| formula | symmetry | system | functional | remark | result | expt. |
|---|---|---|---|---|---|---|
| Lu2AuAlSe5 | P3m1 | at 0.5 GPa | rev-vdW-DF2 | - | density of states N(E) averaged over approximately EF ± 0.2 eV 0.161 states/eV per atom | - |
| Ag2CuSn | Pmm2 | at 15 GPa | PBE | - | density of states N(E) averaged over approximately EF ± 0.2 eV 0.239 states/eV per atom | - |
| Hf4PtMg | C2/m | - | TPSS | - | density of states N(E) averaged over approximately EF ± 0.2 eV 0.653 states/eV per atom | - |
| SnSi2CGe2 | P3m1 | at 2 GPa | r²SCAN | - | density of states N(E) averaged over approximately EF ± 0.2 eV 0.253 states/eV per atom | - |
| Fe2N3 | P-3m1 | - | PBEsol | - | density of states N(E) averaged over approximately EF ± 0.2 eV 0.413 states/eV per atom; spin polarization ratio near the Fermi energy 39.32 %; arithmetic mean of the Voigt and Reuss shear moduli 137.8 GPa; polycrystalline Young's modulus (Hill) 347.6 GPa; elastic constant C11 396.8 GPa; elastic constant C12 128.7 GPa | - |
| Ba2RuTaO6 | P4/mmm | - | PBE | - | density of states N(E) averaged over approximately EF ± 0.2 eV 0.290 states/eV per atom; spin polarization ratio near the Fermi energy -37.58 %; largest on-site spin moment 0.766 Bohr magnetons | - |
| hexagonal WN (tungsten mononitride) | P6₃mc | - | PBE | - | density of states N(E) averaged over approximately EF ± 0.2 eV 0.667 states/eV per atom | - |
| rhombohedral TiHfSiN | R3m | - | WC | - | density of states N(E) averaged over approximately EF ± 0.2 eV 0.549 states/eV per atom; average vF 4.676 10⁵ m/s | - |
| beta-nickel monoaluminide | - | - | PBE | - | density of states N(E) averaged over approximately EF ± 0.2 eV 0.428 states/eV per atom; average vF 7.198 10⁵ m/s; arithmetic mean of the Voigt and Reuss shear moduli 70.71 GPa; polycrystalline Young's modulus (Hill) 184.8 GPa; elastic constant C11 203.2 GPa; elastic constant C12 137.9 GPa | shear modulus 71.5 GPa (polycrystal, 295 K), Young's modulus 188 GPa (polycrystal, 298 K), C11 199 GPa, C12 143 GPa (B2, single crystal, 298 K) |
| Li2MgSiGe2 | R3m | - | PBE | - | density of states N(E) averaged over approximately EF ± 0.2 eV 0.211 states/eV per atom | - |
| rhombohedral CoCu₃Al₃ | R3m | - | LDA | - | density of states N(E) averaged over approximately EF ± 0.2 eV 0.520 states/eV per atom; spin polarization ratio near the Fermi energy -6.86 %; largest on-site spin moment 0.427 Bohr magnetons | - |
| orthorhombic HfTaNb₂C₄ | Cmmm | at a pressure of 4.5 GPa | MS2 | - | density of states N(E) averaged over approximately EF ± 0.2 eV 0.314 states/eV per atom | - |
| eta-AuSn₄ | Ccce | - | PBE+rVV10L | - | density of states N(E) averaged over approximately EF ± 0.2 eV 0.450 states/eV per atom | - |
| trigonal In₄PSb₃ | P3m1 | -1.6% equibiaxial strain in (0001) | LDA | - | density of states N(E) averaged over approximately EF ± 0.2 eV 0.058 states/eV per atom | - |
| trigonal Cu₂MgHfSe₄ | P3̄m1 | - | PBE | - | density of states N(E) averaged over approximately EF ± 0.2 eV 0.454 states/eV per atom | - |
| hexagonal Pt₄GeSi | P6̄m2 | at a pressure of 2.5 GPa | AM05 | - | density of states N(E) averaged over approximately EF ± 0.2 eV 0.482 states/eV per atom | - |
| rhombohedral SnSiGe₂ | R3m | ε_[0001] = +2.4%, uniaxial | PBEsol | - | density of states N(E) averaged over approximately EF ± 0.2 eV 0.080 states/eV per atom; energy difference ΔE with respect to the unstrained lattice 5.439 meV/atom; uniaxial stress (+ tensile, − compressive) 2.767 GPa | - |
| FeRe2CSn | P4/mmm | - | revPBE | not the ground state | density of states N(E) averaged over approximately EF ± 0.2 eV 0.815 states/eV per atom; spin polarization ratio near the Fermi energy -28.17 %; largest on-site spin moment 1.620 Bohr magnetons | - |
| LuNbSe4 | P-6m2 | - | r2SCAN+D3(BJ) | - | density of states N(E) averaged over approximately EF ± 0.2 eV 1.056 states/eV per atom | - |
| Hf3NiSi4 | Pm | +2.25% biaxial strain in the (010) plane | PW91+SOC | - | density of states N(E) averaged over approximately EF ± 0.2 eV 0.519 states/eV per atom | - |
| cubic RbBi₂ | Fd3̄m | -1% equibiaxial strain in (001) | revTPSS | doubtful: the k-mesh, or the interpolation on it, may be too coarse | density of states N(E) averaged over approximately EF ± 0.2 eV 0.645 states/eV per atom | - |
| rhombohedral AuAlSbCl | R3m | at a pressure of 1.5 GPa | vdW-DF | - | density of states N(E) averaged over approximately EF ± 0.2 eV 0.348 states/eV per atom; average vF 6.260 10⁵ m/s | - |
| hexagonal MnS (manganese monosulfide) | P6₃/mmc | - | LDA | - | density of states N(E) averaged over approximately EF ± 0.2 eV 0.553 states/eV per atom; average vF 2.658 10⁵ m/s; largest on-site spin moment 2.046 Bohr magnetons | MnS (α, Fm-3m): ordered moment 5 μB (for Mn, 4.2 K) |
| orthorhombic Hg₂SSe | Amm2 | - | r2SCAN+rVV10 | - | density of states N(E) averaged over approximately EF ± 0.2 eV 0.327 states/eV per atom; average vF 5.568 10⁵ m/s | - |
| ZrNiGeSi | Pmn21 | - | LAK | - | density of states N(E) averaged over approximately EF ± 0.2 eV 0.263 states/eV per atom | - |
| tetragonal LaCd₄ | I4/mmm | sheared by +3.6% between the [100] and [001] axes | PBEsol | - | density of states N(E) averaged over approximately EF ± 0.2 eV 0.733 states/eV per atom; energy difference ΔE with respect to the unstrained lattice 2.715 meV/atom; shear stress 1.000 GPa | - |
| InGa2AlSe6 | R3 | - | optB88-vdW | doubtful: the k-mesh, or the interpolation on it, may be too coarse | density of states N(E) averaged over approximately EF ± 0.2 eV 0.023 states/eV per atom | - |
| rhombohedral TiBiFe₂O₆ | R3 | - | PBE | doubtful: the average over energy may be far from the value at the Fermi level itself, and can even change the other way | density of states N(E) averaged over approximately EF ± 0.2 eV 0.711 states/eV per atom; spin polarization ratio near the Fermi energy 22.14 % | - |
| SnTiC2 | R-3m | at 6 GPa | WC | - | density of states N(E) averaged over approximately EF ± 0.2 eV 0.204 states/eV per atom; average vF 5.166 10⁵ m/s | - |
| CuAsO2 | P4mm | - | PBEsol | - | density of states N(E) averaged over approximately EF ± 0.2 eV 0.273 states/eV per atom; average vF 5.862 10⁵ m/s | - |
| rhombohedral PbSiGe₂ | R3m | ε_[0001] = +0.8%, uniaxial | PBEsol | - | density of states N(E) averaged over approximately EF ± 0.2 eV 0.159 states/eV per atom; average vF 6.196 10⁵ m/s; energy difference ΔE with respect to the unstrained lattice 0.483 meV/atom; uniaxial stress (+ tensile, − compressive) 0.701 GPa | - |
| B19 WIr | Pmma | sheared by +1.12% between the [001] and [010] axes | r²SCAN | - | density of states N(E) averaged over approximately EF ± 0.2 eV 0.593 states/eV per atom; average vF 5.953 10⁵ m/s; energy difference ΔE with respect to the unstrained lattice 0.961 meV/atom; shear stress 1.837 GPa | - |